According to rSCAN, tetragonal ordered Ga0.875Al0.125Bi (P-4m2, #115) (remark: doubtful: it includes the strain energy of another functional's geometry) has a formation energy of -0.02 eV/atom. At the DFT (PBEsol) level, trigonal ordered In0.75Ga0.25Sb (P3m1, #156) shows a formation energy of -0.06 eV/atom. At the PET-OMat-S (machine-learned potential) level, tetragonal Re6InGeC2 (P4/mmm, #123) shows a formation energy of 0.50 eV/atom. At the PET-OMAD-S (machine-learned potential) level, tetragonal ZnCu (P4mm, #99) shows a formation energy of -0.08 eV/atom. Measurements on ZnCu (Pm-3m) find a formation enthalpy of -23.9 kJ/mol, or -0.124 eV/atom. At the MACE-MPA-0 (machine-learned potential) level, Ge2SbGaTe5 (P3m1) (P3m1 order with 30% unlike pairs) (remark: doubtful: it includes the strain energy of another functional's geometry) shows a formation energy of -0.15 eV/atom. According to DFT (PBEsol), rhombohedral Co3NiGe4 (R3, #146) (remark: doubtful: it includes the strain energy of another functional's geometry) has a formation energy of -0.28 eV/atom. At the rVV10 level, Mo2S2SeTe (P3m1) shows a formation energy of -0.63 eV/atom. According to rev-vdW-DF2, Ta4Pb4C5Ge3 (P3m1) has a formation energy of 0.82 eV/atom. At the DFT (PBEsol) level, rhombohedral CrNbCN (R3m, #160) shows a formation energy of -0.59 eV/atom. According to MACE-MPA-0 (machine-learned potential), hexagonal CoMg (P-6m2, #187) has a formation energy of 0.29 eV/atom. At the DFT (PBE) level, orthorhombic NbWTi2O8 (Immm, #71) (remark: doubtful: it includes the strain energy of another functional's geometry) shows a formation energy of -2.58 eV/atom. At the DFT (PBE) level, paraelectric hexagonal ScMnO3 (remark: doubtful: it includes the strain energy of another functional's geometry) shows a formation energy of -2.64 eV/atom. According to revPBE, Ge5HfN8 (Pm) has a formation energy of -0.06 eV/atom. At the SevenNet-0 (machine-learned potential) level, rhombohedral Hf6TaC7 (R-3m, #166) shows a formation energy of -0.96 eV/atom. According to r2SCAN+D3(BJ), monoclinic CuGaBr4 (P2/m, #10) has a formation energy of -0.83 eV/atom. At the WC level, hexagonal TaWMo2C4 (P-6m2, #187) shows a formation energy of -0.08 eV/atom. At the DFT (PBE) level, orthorhombic TaNbO5 (Pmc2_1, #26) (remark: doubtful: it includes the strain energy of another functional's geometry) shows a formation energy of -2.70 eV/atom. At the PET-MAD-S 1.6 (machine-learned potential) level, orthorhombic Zn3PAs (Cmme, #67) shows a formation energy of -0.08 eV/atom. At the WC level, tetragonal Ba2PbSnO6 (P4/mmm, #123) (remark: doubtful: it includes the strain energy of another functional's geometry) shows a formation energy of -1.95 eV/atom. At the DFT (LDA) level, hexagonal TaCrAlC (P6_3mc, #186) (remark: doubtful: it includes the strain energy of another functional's geometry) shows a formation energy of -0.34 eV/atom. According to DFT (PBEsol), cubic Sr2MnVO6 (Fm-3m, #225) (remark: doubtful) has a formation energy of -2.66 eV/atom. At the DFT (PBE) level, rhombohedral ordered GaP0.5As0.5 (R3m, #160) shows a formation energy of -0.38 eV/atom. At the PET-OMAD-S (machine-learned potential) level, rhombohedral WHfCSi (R3m, #160) (remark: doubtful: it relaxed to a cell whose proportions differ from the given one's by over 8%) shows a formation energy of -0.38 eV/atom. According to DFT (LDA), O3-LiMoO2 (remark: doubtful: it includes the strain energy of another functional's geometry) has a formation energy of -2.22 eV/atom. According to DFT (LDA), Ba2YNbO6 (P4/mmm) (remark: doubtful: it includes the strain energy of another functional's geometry) has a formation energy of -3.43 eV/atom. According to DFT (LDA), trigonal Sn3SSeTe (P3m1, #156) has a formation energy of -0.41 eV/atom. According to rev-vdW-DF2, triclinic ordered PtSe0.5Te1.5 (P-1, #2) has a formation energy of -0.32 eV/atom. According to SCAN, tetragonal In2AlPSb2 (I-4m2, #119) (remark: doubtful: it includes the strain energy of another functional's geometry) has a formation energy of -0.21 eV/atom. According to MACE-MPA-0 (machine-learned potential), Hf2NbO6 (P-3m1) has a formation energy of -3.27 eV/atom. At the DFT (r2SCAN) level, trigonal Cu2CdSnO4 (P-3m1, #164) (remark: doubtful: it includes the strain energy of another functional's geometry) shows a formation energy of -0.88 eV/atom. According to PBE+D3(BJ), tetragonal ordered In0.875Al0.125P (P-42m, #111) has a formation energy of -0.24 eV/atom. According to PBE+D3(BJ), trigonal SbI3 has a formation energy of -0.67 eV/atom. When it is measured, the formation enthalpy is -100 kJ/mol (BiI3 type).